Computed values

We ran LDA on As2GaN3 in P3m1 (remark: doubtful: it relaxed to a cell whose proportions differ from the given one's by over 8%) and found that its cell volume per atom is 14.8 Å³/atom.
Experimentally, MgO3Si (Pbca) at ambient pressure has a volume of 10.43 Å³/atom (diffraction). When MgO₃Si in R32, No. 155 (at 4 GPa) is calculated with PET-OMAD-S (machine-learned potential), the cell volume per atom is 8.6 Å³/atom.
Experiment gives RhSn2 (I4/mcm) a volume of 19.37 Å³/atom (diffraction). When RhSn2 in Fm-3m is calculated with r²SCAN-L, the cell volume per atom is 21.7 Å³/atom.
We ran LDA on CuPSe in Pnma, No. 62 and found that its cell volume per atom is 18.7 Å³/atom.
When LaCo2Ga in R-3m is calculated with PBEsol, the cell volume per atom is 17.8 Å³/atom.
We ran HSE06 on sodium gallium arsenide (NaGaAs) in C2/m, No. 12 and found that its cell volume per atom is 23.4 Å³/atom.
We ran HSE06 on CdCl₂H₂O₂Pb in P3m1, No. 156 and found that its cell volume per atom is 17.0 Å³/atom.
We ran optB88-vdW on HfTiIr₂ intermetallic in Imma, No. 74 and found that its cell volume per atom is 16.4 Å³/atom.
When hafnium nickel silicide (HfNiSi₂) in Pmn2₁, No. 31 is calculated with PBEsol, the cell volume per atom is 13.8 Å³/atom.
In the lab, Ga2S3 (Cc) shows a volume of 21.34 Å³/atom (294 K, diffraction). We ran HSE06+D3(BJ) on gallium sulfide (Ga₂S₃) in Cmc2₁, No. 36 and found that its cell volume per atom is 19.3 Å³/atom.
We ran AM05 on strontium copper germanide (SrCuGe) in I4₁md, No. 109 and found that its cell volume per atom is 22.4 Å³/atom.
When Al₃As₃GaSb in Cm, No. 8 (-0.5% biaxial strain in the (100) plane) is calculated with WC, the cell volume per atom is 24.5 Å³/atom.
When Ru₂Al₃ intermetallic in P-3m1, No. 164 is calculated with HSE06, the cell volume per atom is 15.1 Å³/atom.
We ran PBEsol on Ca₂AuAg intermetallic in P4/mmm, No. 123 and found that its cell volume per atom is 23.4 Å³/atom.
When Ba2SrY in Cmmm is calculated with PBEsol, the cell volume per atom is 46.2 Å³/atom.
We ran HSE06 on tin lead silicide (Sn₂PbSi₅) in P-42m, No. 111 and found that its cell volume per atom is 25.6 Å³/atom.